Simulation summary

According to HSE06+D3, Ag2CdGeS4 (Pmn21) has a magnetic moment of 0.00 μ_B/atom.
At the r2SCAN meta-GGA level, LiThCu4 (F-43m) shows a magnetic moment of 0.00 μ_B/atom.
At the HSE06 hybrid DFT level, Ga₆Si₅ (R-3c, #167) shows a computed E_g of 0.73 eV.
According to r2SCAN meta-GGA, Mg7In2 (C2/m) has a crystal density of 3.31 g cm⁻³, an energy relative to competing phases of 18 meV per atom, an atomization energy per atom of 1.95 eV atom⁻¹ and a density of states at the Fermi level of 0.38 per eV per atom.
At the r2SCANh level, Mg16Ta7VN24 (Pm) (no spin) shows a formation energy from the elements of -1.26 eV atom⁻¹.
At the r2SCAN meta-GGA level, Sb₃Te₂ (P-3m1, #164) shows a bulk modulus B of 26 GPa.
According to r2SCAN+rVV10, the (101) surface of Zr2N (P42/mnm) has a vacuum work function of 3.15 eV.
According to HSE06 hybrid DFT, CS₂ (Cmce, #64) has a computed E_g of 3.85 eV.
According to r2SCANh, α-SrSiO₃ has a cell volume per atom of 14.8 Å³/atom. In the lab, it shows a volume of 14.87 Å³/atom (293 K, diffraction).
At the r2SCAN meta-GGA level, CaRuO₃ (Pnma, #62) shows an elongation of the crystal's equilibrium form of 1.01, an equilibrium crystal shape (ECS) flatness of 1.02, an area-weighted mean surface energy from the Wulff construction of 1.444 J/m², a formation energy of a 5 nm nanoparticle of -1.947 eV atom⁻¹ and an ECS sphericity of 0.96.
According to r2SCAN meta-GGA, ErAl₂ (Fd-3m, #227) has a crystal density of 6.25 g cm⁻³, an energy relative to competing phases of -95 meV per atom and a density of states at the Fermi level of 0.63 per eV per atom. In the lab, it shows a density of 6.203 g/cm³ (X-ray density).
According to r2SCAN+rVV10, the (100) facet of MgIn₂S₄ (Fd-3m, #227) (remark: may be polar) has a surface formation energy of 0.89 J/m².
At the HSE06 hybrid DFT level, wurtzite-derived MgGeN₂ shows a magnetic moment of 0.00 μ_B/atom.
At the r2SCAN meta-GGA level, the (11-22) surface of Ho5Tl4 (P63/mcm) shows a surface formation energy of 1.03 J/m².
According to r2SCAN meta-GGA, the (001) facet of Sr₃Er₂O₅Cl₂ (I4/mmm, #139) (atoms: as cut) (remark: 4f levels left out) has an E_vac − E_VBM (semilocal DFT) of 6.03 eV and an EA (semi-local DFT) of 1.97 eV.
According to the study of doping limits (r2SCAN, against HSE06's band edges), Cu₂CdSiTeS₃ (Cm, #8) has an E_C − E_F at the n-type doping limit of 0.81 eV, a p-type doping limit above the VBM of -0.07 eV and a higher of the two doping limits, each measured into the gap from its band edge of 0.81 eV.
According to rev-vdW-DF2, CdI2-type MgI2 (P-3m1) has a cell volume per atom of 34.3 Å³/atom. As measured, it has a volume of 34.18 Å³/atom (150 K, diffraction).
At the r2SCAN+rVV10 level, the (100) facet of SrCaSn (Pnma, #62) (remark: about 0.9 eV more on a face of like energy) shows an EA (semi-local DFT) of 1.81 eV and an E_vac − E_VBM (semilocal DFT) of 2.33 eV.
At the HSE06 hybrid DFT level, Bi₃InO₆ (R-3, #148) shows a cell volume per atom of 16.7 Å³/atom.
At the r2SCAN, against HSE06's band edges level, a Niᵢ center in LaBiO₃ (R3c, #161) shows a depth of the donor charge transition level from the CBM of 2.10 eV, an acceptor level above the VBM of 2.97 eV and an energy separation between the deepest defect level and the nearest band edge of 2.10 eV.
At the r2SCAN+rVV10 level, calcium-ferrite-type CaGa₂O₄ shows a formation energy from the elements of -2.52 eV atom⁻¹.
At the PBE0 level, Al₂MoO₆ (P4₂/mnm, #136) shows a computed direct gap E_g^dir of 3.11 eV, a crystal density of 4.77 g cm⁻³ and an energy relative to competing phases of 106 meV per atom.
At the r2SCAN meta-GGA level, MnCoP₂ (Pmn2₁, #31) shows a formation energy from the elements of -0.52 eV atom⁻¹.
At the HSE06+D3 level, MgGeBr4 (R-3m) shows a cell volume per atom of 27.1 Å³/atom.
At the HSE06 hybrid DFT level, Cs₄MgCl₆ (R-3c, #167) shows a computed direct gap E_g^dir of 5.95 eV.
According to QSGW, ZrSnO3 (R-3) has a smallest direct gap from quasiparticle self-consistent GW of 5.41 eV.
According to r2SCAN+U+rVV10, CuFeO₃ (R-3, #148) has a crystal density of 5.73 g cm⁻³ and an energy relative to competing phases of 75 meV per atom.
According to r2SCAN meta-GGA, Y₂GaSbO₇ (Imma, #74) has a modulus of elasticity in shear of 104 GPa and a modulus of elasticity of 265 GPa.
According to r2SCAN meta-GGA, the (201) facet of Ho₂Au₂In (P4/mbm, #127) has a surface formation energy of 1.08 J/m².
At the DD-RSH-CAM, as a correction to r2SCAN level, the (10-1) facet of InGa₃N₄ (Cm, #8) shows a DD-RSH-CAM ionization potential of 6.23 eV and a depth of the DD-RSH-CAM conduction band minimum below the vacuum level of 3.78 eV.
At the the study of adsorption in HSE06 (starting from r2SCAN's structures) level, the (001) facet of TlAgS (Pnma, #62) shows an E_ad of O using HSE06 of 1.96 eV, an E_ad of S using HSE06 of 0.56 eV and a difference in adsorption energies (O minus S) at the HSE06 level of 1.40 eV.
According to r2SCAN+rVV10, the (101) facet of InSn₂Bi (Pmmn, #59) has a surface formation energy of 0.54 J/m².